Calculated properties

crystal; space group; system; functional; remark; result; experiment
TaMoC2; P2; -; r2SCAN; -; ΘD (elastic) 593.9 K; -
Fe4Co8SiGe3; Pm-3m; -; MS2; -; "electronic DOS in a window of about ±0.4 eV centered on the Fermi energy 0.614 states/eV per atom; electron spin polarization in an energy window around EF -45.78 %; highest spin moment of any atom 2.955 μ_B"; -
CGeSiSn(100) slab; Pmm2; d_slab = 12.6 Å; PET-MAD-S 1.6 (machine-learned potential); -; surface energy σ 0.9 J m⁻²; -
PtRu4Sc5; P4/mmm; -; LDA; -; theoretical Eg 0.0 eV; -
BaIr4Si4(001) slab; I4/m; d_slab = 8.2 Å; HSE06; -; theoretical Eg 0.0 eV; -
Cu2In5Sr(001) slab; C2/m; d_slab = 12.1 Å; PBEsol; -; electronic DOS in a window of about ±0.2 eV centered on the Fermi energy 0.405 states/eV per atom; -
Sb4Zr3; I4/mmm; -; PET-MAD-S 1.6 (machine-learned potential); -; formation enthalpy -0.6 eV/atom; -
O2I; P21/c; neutral I vacancy (4-fold site), 24-atom cell; LDA; -; "cell spin magnetic moment 1 μ_B; highest spin moment of any atom 0.434 μ_B"; -
Ag2Se(001) slab; Pnma; d_slab = 13.8 Å; HISS; doubtful: it includes the strain energy of another functional's geometry; surface energy σ 0.4 J m⁻²; -
Al4Co3Rh; P4/mmm; point defect Al_Rh (q = 0), simulation box of 32 atoms; PBEsol; doubtful; "electronic DOS in a window of about ±0.4 eV centered on the Fermi energy 0.495 states/eV per atom; electron spin polarization in an energy window around EF 3.33 %; cell spin magnetic moment 0.981 μ_B"; -
orthorhombic CuLa2O4; -; point defect Mn_Cu, 1/4 substitution; r2SCAN; doubtful: the cells may be in different spin or electronic states, so their differences needn't come from the stated change; electronic DOS in a window of about ±0.4 eV centered on the Fermi energy 0.078 states/eV per atom; -
GeSe; C2/m; -; rVV10; -; "Hill shear modulus 19.70 GPa; Hill-averaged Young's modulus 48.93 GPa; Poisson's ratio (Hill) 0.242"; -
Al5Co4V(110) slab; P4/mmm; d_slab = 5.9 Å; r2SCAN+rVV10; doubtful; "electronic DOS in a window of about ±0.2 eV centered on the Fermi energy 0.383 states/eV per atom; electron spin polarization in an energy window around EF 11.12 %; highest spin moment of any atom 1.891 μ_B"; -
Ba3O6Y2; I4/mmm; -; PBEsol; -; cell volume per atom 18 Å³/atom; -
La3Bi2Te; Immm; -; r2SCAN; -; "unit cell dimension a 4.676 Å; b 6.604 Å; c-axis lattice parameter 14.01 Å; density ρ 7.387 g/cm³; mean distance to the closest neighbouring atom 3.294 Å; shortest nearest-neighbor distance 3.290 Å"; -
HfPZnZr2; Cmc2_1; -; BLYP; doubtful: it includes the strain energy of another functional's geometry; Zr3ZnP–Hf3ZnP mixing energy (Cmcm endmembers as reference) -2.253 meV/atom; -
AgBaBi; P6_3/mmc; -; r2SCAN; -; "unit cell dimension a 4.982 Å; c-axis lattice parameter 9.337 Å"; a = 4.953, c = 9.146 Å
PdWP2; P63/mmc; S substituting for P, 1 in 16; r2SCAN; -; "unit cell dimension a 3.406 Å; c-axis lattice parameter 12.09 Å; average distance from the impurity site to the 6 nearest atoms 2.614 Å; ΔV/V (per-atom volumes) 0.383 %"; -
Ba4H4SeTe; Cmmm; -; LDA; -; ΘD (elastic) 225.0 K; -
NiV2S4; C2/m; (001) surface, 15.6 Å film; HSEsol; -; theoretical Eg 0.0 eV; -
As3Ir; Im-3; point defect Co_Ir, 1/8 substitution; r2SCAN+rVV10; -; energy of substitution 0.9 eV; -
PdSn3Sr2; Fmmm; point defect Pt_Pd, 1/4 substitution; rSCAN; -; electronic DOS in a window of about ±0.4 eV centered on the Fermi energy 0.414 states/eV per atom; -
Cu4Lu2O4S3Sc2Se; I4mm; -; r2SCAN; doubtful: the cell and its end members may not have kept one structure; LuScCu2O2Se2–LuScCu2O2S2 mixing energy (P4mm endmembers as reference) 3.820 meV/atom; -
CuHfZn(10-10) slab; P-62m; d_slab = 11.7 Å; BLYP; -; theoretical Eg 0.0 eV; -
Cs2Li2Se4Zr; C222; point defect S_Se, 1/16 substitution; r2SCAN; -; "theoretical width of the largest electronic gap close to EF 2.926 eV; theoretical energy gap between occupied and unoccupied states 2.926 eV"; -
Ag2F5H2; Immm; -; PBEsol; without LO-TO splitting; highest optical phonon frequency at Γ 1951 cm⁻¹; -
GeMgN2(010) slab; P2_1/c; d_slab = 9.8 Å; r2SCAN; -; theoretical min. direct gap 2.584 eV; GeMgN2 (Pna21): band gap = 4.28 eV (film, optical transmittance)
La2Cu2O5; Pbam; Ta substituting for Cu, 1 in 8; r2SCAN; -; energy of substitution -5.5 eV; -
cubic CaO3Si perovskite; -; point defect Rh_Ca, 1/8 substitution; HISS; doubtful; theoretical width of the largest electronic gap close to EF 4.074 eV; -
AgCNO; R-3; -; vdW-DF-cx; doubtful: it includes the strain energy of another functional's geometry; formation enthalpy 0.4 eV/atom; -
C2Hf8N3(110) slab; C2/m; d_slab = 11.0 Å; HISS; doubtful: it includes the strain energy of another functional's geometry; surface energy σ 2.4 J m⁻²; -
CdPb3SSe3; P1; -; HSE06; -; "theoretical width of the largest electronic gap close to EF 1.247 eV; theoretical energy gap between occupied and unoccupied states 1.247 eV"; -